Simulation summary

1. CoPtSi2 (space group P21, no. 4), (001) slab, 9.6-Å-thick slab: PBEsol workfunction 5.12 eV
2. Cd6SSe5 (space group Cm, no. 8): PBE+D4 calculated maximum gap around the Fermi energy 0.583 eV, calculated energy gap between occupied and unoccupied states 0.583 eV
3. zinc blende aluminium phosphide, (110) slab, 9.7-Å-thick slab: r2SCAN VBM depth below vacuum 5.97 eV
4. NbWS4, neutral S vacancy (V(S)) (next to 1 Nb and 2 W) in a sheet, pure-element reservoirs, 36-atom supercell: PBE E_f 2.72 eV
5. PbSn4Se5 (space group I4/mmm, no. 139), (110) slab, 9.0-Å-thick slab: PBEsol average nearest-neighbor distance 2.907 Å, distance between the top and bottom atomic planes of the slab 5.989 Å, closest atom–atom distance 2.867 Å
6. MoSi2-type Au2Al, (001) slab, 13.1-Å-thick slab: vdW-DF-cx specific surface energy 1.79 J m⁻²
7. bismuth oxyselenide (Bi2O2Se) (space group I4/mmm, no. 139), (100) slab, 3.9-Å-thick slab: PET-OMAD-S (machine-learned potential) specific surface energy 0.43 J m⁻²
8. HfWO4 (space group P21, no. 4), (100) slab, 9.8-Å-thick slab: LAK calculated energy gap 0.48 eV
9. iridium (Ir): PBEsol density of states within about 0.4 eV of the Fermi energy 0.942 states/eV per atom, free-carrier plasma energy averaged over all directions 10.69 eV, direction-averaged ρλ 3.678 10⁻¹⁶ Ω m²; vs experiment: Ir (Fm-3m): product of resistivity and mean free path = 3.8 10⁻¹⁶ Ω m² (film, 295 K, by Fuchs' model, Fuchs-Sondheimer fit of resistivity against thickness)
10. Sr2ZrPbO6 (space group P4/mbm, no. 127): vdW-DF-cx (remark: doubtful) hole effective mass m_h* harmonically averaged over directions 3.123 mₑ
11. WMoSe4 (space group Cm, no. 8), isolated sheet, 2 ML: HSE06@PBE calculated direct gap E_g,dir 1.869 eV; vs experiment: bulk WMoSe4 (alloy, P63/mmc): smallest direct gap = 1.6 eV (80 K, reflectance)
12. HfZrN2 (space group P-3m1, no. 164): LAK density of states within about 0.4 eV of the Fermi energy 0.236 states/eV per atom
13. SrSnP (space group P4/nmm, no. 129): PET-OMAD-S (machine-learned potential) atomic volume 27.7 Å³/atom
14. HfZr5N6 (space group P-1, no. 2), Sc atom occupying a Zr lattice site (Sc(Zr)) (site 2 of 3), 1 out of 10: PBEsol substitution energy -0.52 eV
15. SnCuO2 (space group P4mm, no. 99), isolated sheet, number of layers: 1: PBE+D3(BJ) (remark: doubtful) workfunction 5.17 eV
16. 2H-tungsten disulphide, Cl atom occupying a S lattice site (Cl(S)), +2% biaxial strain in the (0001) plane, 1/16 doping: vdW-DF-C09 substitution energy 1.54 eV